First-principles data

When NaSc2PS2 (R-3m, rhombohedral) is calculated with r²SCAN+rVV10, the V/N is 19.7 A^3/atom. We ran r2SCAN on Pt2AgCd (I4/mmm) and found that its V/N is 16.5 A^3/atom. We ran r2SCAN on Sr2RhCd (P21/m, monoclinic) and found that its V/N is 30.0 A^3/atom. When Tl2CuAsO4 (P21/c, monoclinic) is calculated with r²SCAN+U, the V/N is 17.3 A^3/atom. We ran PBEsol on CaBeGe (P-6m2) and found that its V/N is 19.0 A^3/atom. We ran r²SCAN+rVV10 on Li3Ta2NbIr3Ga3 (P3m1) and found that its V/N is 14.2 A^3/atom. When cadmium diphosphide (CdP2) (I4122, tetragonal) is calculated with r²SCANh, the V/N is 22.3 A^3/atom. As measured, CdP2 (Pna21) has a volume of 23.07 Å³/atom (diffraction). When Zn4GeO6 (R3) is calculated with HSE06, the V/N is 13.1 A^3/atom.